{"compound": "LiH2OCl", "space_group": "Pmma", "method": "LDA", "formation energy [eV/atom]": -1.68, "experiment": "LiH2OCl (Cmcm): formation enthalpy = -712.5 kJ/mol, or -1.477 eV/atom (powder, 298.15 K, National Bureau of Standards evaluation of thermochemical measurements)"}
{"compound": "SrFeRhAs2", "space_group": "C2", "method": "vdW-DF-cx", "density of states within about 0.4 eV of the Fermi level [states/eV per atom]": 0.534}
{"compound": "TiTa3Nb2Ru6", "space_group": "P4mm", "method": "PBEsol", "elastic constant C33 [GPa]": 350.3, "elastic constant C44 [GPa]": 81.83, "Poisson's ratio (Hill average)": 0.344, "longitudinal speed of sound in a polycrystal [km/s]": 5.422, "transverse speed of sound in a polycrystal [km/s]": 2.645, "elastic Debye temperature [K]": 356.3}
{"compound": "V3Mo5", "space_group": "P4/mmm", "method": "MGGAC", "density of states within about 0.2 eV of the Fermi level [states/eV per atom]": 0.558}
{"compound": "Ba3ScBi2O9", "space_group": "P-3m1", "method": "MACE-MPA-0 (machine-learned potential)", "remark": "without LO-TO splitting", "highest zone-center phonon [cm-1]": 662}
{"compound": "carbon diselenide", "space_group": "P42/mnm", "method": "GLLB-SC", "computed smallest direct gap [eV]": 3.743}
{"compound": "SrTaO2", "space_group": "C2/m", "method": "r2SCAN+rVV10", "density of states within about 0.2 eV of the Fermi level [states/eV per atom]": 0.511, "mean Fermi velocity [10⁵ m/s]": 3.995}
{"compound": "In4NPBi2", "space_group": "P3m1", "system": "at 4 GPa", "method": "HSE06", "computed band gap [eV]": 0.00}